Computed values

At the PET-OMat-S+D3(BJ) (machine-learned potential) level, orthorhombic B2NP (Amm2, #38) (remark: without LO-TO splitting) shows a highest-frequency Γ mode without LO–TO splitting of 1380 cm⁻¹.

At the PBE level, tetragonal CoFe2Ni (P4/mmm, #123) (-2.25% [100] uniaxial strain, lateral dimensions fixed) shows a net magnetization of 1.7 μB/atom.

According to LAK, A15 Nb3Pt (Pm-3n) (at 8 GPa) has a volume per atom of 18 Å3/atom. Measurements on Nb3Pt (Pm-3n) at ambient pressure find a volume of 17.13 Å³/atom (diffraction).

At the rev-vdW-DF2 level, Bi2WO6 (Cmce) (remark: doubtful) shows a hole effective mass (harmonic mean over directions) of 1.918 mₑ.

According to PET-OMAD-S (machine-learned potential), rhombohedral ordered Hf0.75Zr0.25Mo2 (R3m, #160) has a GH of 45.31 GPa, a VRH Young's modulus of 125.5 GPa, a single-crystal elastic constant C11 of 244.5 GPa, a single-crystal elastic constant C12 of 151.2 GPa, a single-crystal elastic constant C13 of 148.5 GPa and a single-crystal elastic constant C33 of 247.8 GPa.

At the r²SCAN level, CuBiO3 (R-3c) (at 6 GPa) (remark: doubtful) shows a mean density of states in a window of roughly ±0.2 eV centred on EF of 0.263 states/eV per atom.

At the PBE level, monoclinic Ba3CdF8 (Pm, #6) ([100] axis strained uniaxially by +2.4%) shows a strain energy Es of 1.634 meV atom⁻¹ and a uniaxial normal stress (compression negative) of 1.166 GPa.

According to PBE, rhombohedral AlO3Sc (R32, #155) (remark: doubtful) has an electron band mass of 1.87 mₑ.

According to PET-OMat-S (machine-learned potential), GeSi7C8 (P3m1) has an E_f of -0.2 eV per atom.

At the LDA level, tetragonal AsLaO4 (I41/amd, #141) (at 16 GPa) shows a calculated direct band gap of 4.539 eV.

According to PBEsol, orthorhombic AsBIn2P2 (Imm2, #44) has a volume per atom of 21 Å3/atom.

According to PBE, Sc2TaNbN4 (P3m1) (+2.4% biaxial strain in the (11-20) plane) (remark: doubtful) has a strain energy Es of 20.68 meV atom⁻¹.

According to PBE, a 2D slab of InSe (remark: doubtful) has a hole effective mass (harmonic mean over directions) of 3.642 mₑ.

According to GFN1-xTB (tight binding), cubic ordered Si0.5Sn0.5 (F-43m, #216) has a volume per atom of 27 Å3/atom.

At the r²SCAN level, CsCl-type HgLa (biaxial ε∥ = -1.5%, (001) plane) shows a minimum optical phonon frequency ω_min at the Γ point (imaginary modes negative) of 74.76 cm⁻¹.

According to PBE, Co4GeSi3 (P21) has an E_f of -0.5 eV per atom.

According to r²SCAN, orthorhombic Mo3S4Se4Ti (Pmm2, #25) (remark: doubtful: the average over energy may be far from the value at the Fermi level itself, and can even change the other way) has a mean density of states in a window of roughly ±0.4 eV centred on EF of 0.292 states/eV per atom.

At the GFN1-xTB (tight binding) level, Mo6PbS8 Chevrel phase (biaxial ε∥ = +2.4%, (0001) plane) shows a mean density of states in a window of roughly ±0.4 eV centred on EF of 0.643 states/eV per atom, a strain energy Es of 10.30 meV atom⁻¹ and an average in-plane stress (tensile positive) of 3.129 GPa.

At the PBEsol level, tetragonal MgNbO6Ta (P42nm, #102) shows a cell length a of 4.726 Å, a c-axis length of 9.165 Å, a density of 6.395 g/cc and an average nearest-neighbour interatomic distance of 1.988 Å.

At the PBEsol level, a 2D slab of MgO6Sn5 (remark: doubtful) shows an electron affinity of 2.3 eV.

According to PBE, monoclinic Al2As2In3P3 (Cm, #8) has an electron band mass of 0.08 mₑ.

At the PBE level, hexagonal CuS (P63mc, #186) shows a bulk modulus of 76 GPa.

At the PET-OMat-S (machine-learned potential) level, Al3GaP4 (P-43m) (-0.75% uniaxial strain along [001]) shows a strain energy Es of 0.270 meV atom⁻¹ and a uniaxial normal stress (compression negative) of -0.598 GPa.

According to GW (G0W0@PBE), hexagonal BN (P63/mmc, #194) (+2% biaxial (0001) strain at constant perpendicular cell length) has a calculated band gap of 5.0 eV. When unstrained BN (hexagonal, P63/mmc) is measured, the band gap is 6.4 eV (approximate).